## Mn₂VSi (#123), (001) in-plane biaxial strain of -1.5%
WC results
calculated bandgap energy: 0.0 eV

## Ge₃Sn₂S₂Te₃ (#160)
B1WC results
calculated bandgap energy: 0.6 eV

## TaY₂N₃O (#71)
DFT (PBEsol) results
remark: doubtful: the gap is so narrow that the bands may be crossed or inverted
calculated bandgap energy: 0.1 eV

## Co₂MoTi₃Si₃ (#38), (001) in-plane biaxial strain of -2%
DFT (PBEsol) results
calculated bandgap energy: 0.0 eV

## NaBiS2 (Fddd)
PBEsol+D3(BJ) results
calculated bandgap energy: 0.7 eV
experiment: NaBiS2 (alloy, Fm-3m): band gap 1.4 eV (nanostructure, optical absorption)

## hcp nickel (#194), strained +2.25% in shear between [0001] and [11̄00]
r2SCAN meta-GGA results
calculated bandgap energy: 0.0 eV
experiment: unstrained Ni (Fm-3m): band gap 0 eV (a metal, no gap)

## W₂TiO₈ (#164), in the ZrW₂O₈ lattice
r2SCAN+D3(BJ) results
remark: doubtful: it relaxed to a cell whose proportions differ from the given one's by over 8%
calculated bandgap energy: 2.7 eV

## C₁₇H₂₂B₁₀ (#2), pressure: 1 GPa
rVV10 results
calculated bandgap energy: 1.8 eV